Simulation summary

DFT (r2SCAN) predicts that monoclinic GaAlS3 [Cc, No. 9] (+1.5% (001) biaxial strain) has a calculated smallest direct gap of 2.753 eV.
mBJ predicts that rhombohedral bismuth telluride (Bi2Te3) [R-3m, No. 166] (-2% (0001) biaxial strain) has a calculated smallest direct gap of 0.664 eV. Experimentally, unstrained Bi2Te3 (R-3m) has a smallest direct gap of 0.18 eV.
EAM (force field) predicts that tetragonal Fe2Pt3Ni3 [P-4m2, No. 115] has an elastic constant C44 of 85.77 GPa, a Poisson's ratio (Hill average) of 0.375, a longitudinal speed of sound in a polycrystal of 4.226 km/s, a transverse speed of sound in a polycrystal of 1.888 km/s and an elastic Debye temperature of 275.6 K.
PET-OMat-S (machine-learned potential) predicts that rhombohedral ferric oxide (Fe2O3) [R-3c, No. 167] (+1.6% (0001) biaxial strain) has an energy relative to the unstrained cell of 6.023 meV/atom and a mean in-plane stress, positive in tension of 5.625 GPa.
DFT (PBEsol) gives rutile ZnF2 [P42/mnm] (+0.8% uniaxial strain along [100]) a mean electron mass of 0.42 electron masses.
DFT (LDA) predicts that beta-cobalt aluminide has a density of states within about 0.2 eV of the Fermi level of 0.404 states/eV per atom, a mean Fermi velocity of 3.401 10⁵ m/s, a shear modulus (Hill average) of 123.3 GPa, a Young's modulus (Hill average) of 308.8 GPa, an elastic constant C11 of 321.9 GPa and an elastic constant C12 of 150.3 GPa. In experiments on it, the Young's modulus is 294 GPa (B2).
DFT (PBEsol) predicts that trigonal Cd5MgS3Se3 [P3m1, No. 156] has a calculated band gap of 0.68 eV.
HSE06@PBE predicts that corundum-type indium oxide [R-3c, No. 167] (-1.6% (0001) biaxial strain) has a calculated band gap of 2.74 eV. Experimentally, unstrained In2O3 (corundum (α), R-3c) has an optical gap of 3.7 eV.
DFT (PBE) gives cubic Nb3Co3B [Fd-3m, No. 227] a volume of 13.4 Å³ per atom.
DFT (PBEsol) predicts that monoclinic YSc2GaN4 [Cm, No. 8] (4 GPa) has a longest distance from Sc to its first shell of neighbours of 2.365 Å and a change in volume of -2.136 %.
DFT (PBEsol) gives orthorhombic Hf2VCN2 [Imm2, No. 44] (under biaxial strain of -4.5% in the (010) plane, other dimensions fixed) (remark: not the ground state; doubtful) a density of states within about 0.2 eV of the Fermi level of 0.446 states/eV per atom, an energy relative to the unstrained cell of 110.8 meV/atom and a mean in-plane stress, positive in tension of -41.50 GPa.
DFT (PBE) predicts that rhombohedral perovskite potassium niobate has a volume of 13.4 Å³ per atom. Experiment gives KNbO3 (P4mm) a volume of 12.98 Å³/atom (diffraction).
Stillinger-Weber (force field) predicts that Hg6ZnSeTe6 [R3m] (-1% biaxial strain in the (0001) plane) has a volume of 31.7 Å³ per atom.
DFT (LDA) gives hexagonal LuZn3PAs2 [P-6m2, No. 187] (uniaxial strain ∥ [0001]: -1%) (remark: doubtful) a hole mass (harmonic mean over directions) of 0.247 m_e.
DFT (r2SCAN) predicts that ilmenite-type MnNiO3 [R-3, No. 148] (+1.6% (0001) biaxial strain) has a largest spin moment on one atom of 2.766 μB. In experiments on unstrained MnNiO3 (R-3), the ordered moment is 2.2 μB (for Mn, neutron diffraction).
hybrid DFT (HSE06) gives tetragonal ordered Ba0.5Sr0.5TiO3 [P4/mmm, No. 123] a calculated smallest direct gap of 3.345 eV. Experiment gives Ba0.5Sr0.5TiO3 (alloy, Pm-3m) a smallest direct gap of 3.96 eV (film, optical transmittance).